Computed values

Formula, Space group, Theory, Result, expt.
InF3, No. 167, HSEsol, computed energy band gap 6.37 eV, band gap 8.2 eV
B2 ScRh, Pm-3m, "MACE-MPA-0 (a learned potential that was trained on PBE), at its own relaxed structure and not DFT's", atomic volume 16.8 Å^3/atom, volume 16.45 Å³/atom (diffraction)